{"compound": "AgC₆F₅", "space_group": "No. 63", "method": "DFT (LDA)", "hole mass (harmonic mean over directions) [m_e]": 1.043}
{"compound": "V₅W₂", "space_group": "No. 166", "system": "on the lattice of Ta5W2", "method": "HSE12s+SOC", "density of states within about 0.2 eV of the Fermi level [states/eV per atom]": 0.921}
{"compound": "Cd8Mg2SeSTe8", "space_group": "P1", "system": "at 3 GPa", "method": "DFT-r2SCAN", "mean electron mass [electron masses]": 0.13}
{"compound": "Cr4Fe", "space_group": "I4/m", "method": "BLYP", "remark": "doubtful: it includes the strain energy of another functional's geometry", "energy of formation [eV per atom]": 0.2}
{"compound": "ordered SnSe₀.₂₅S₀.₇₅", "space_group": "No. 8", "system": "Cm order with 40% unlike pairs", "method": "r2SCAN0", "remark": "doubtful: it includes the strain energy of another functional's geometry", "energy relative to the Cm order with 50% unlike pairs [meV/atom]": 0.723}
{"compound": "NiTiO₃", "space_group": "No. 155", "system": "-3% biaxial strain in the (0001) plane", "method": "DFT-HSE06", "remark": "not the ground state", "theoretical band gap [eV]": 2.9}
{"compound": "C5H4N2Se2", "space_group": "P21/m", "system": "+1% biaxial strain in the (010) plane", "method": "rVV10", "volume [Å³ per atom]": 12}
{"compound": "ordered FeI₂.₅Br₀.₅", "space_group": "No. 8", "method": "DFT-r2SCAN", "net moment [μB per atom]": 1.2}
{"compound": "TePCl", "space_group": "No. 156", "system": "on the lattice of TeAsCl", "method": "r2SCAN+D3(BJ)", "elastic constant C33 [GPa]": 19.38, "elastic constant C44 [GPa]": 10.20, "Poisson's ratio (Hill average)": 0.177}
{"compound": "BiTe", "space_group": "No. 225", "system": "+0.75% biaxial strain in the (001) plane", "method": "GFN1-xTB (tight binding)", "volume [Å³ per atom]": 31, "experimental value": "unstrained BiTe (Fm-3m): volume = 33.85 Å³/atom (diffraction)"}
{"compound": "La₂PdCuSi₄", "space_group": "No. 38", "system": "on the lattice of La2NiCuSi4", "method": "DFT-r2SCAN", "mean distance to the nearest neighbour [Å]": 2.562, "mean distance from the Pd site to its 5 nearest neighbours [Å]": 2.415}
{"compound": "ZrVTi2Si4", "space_group": "Pmmm", "method": "DFT-r2SCAN", "volume [Å³ per atom]": 15}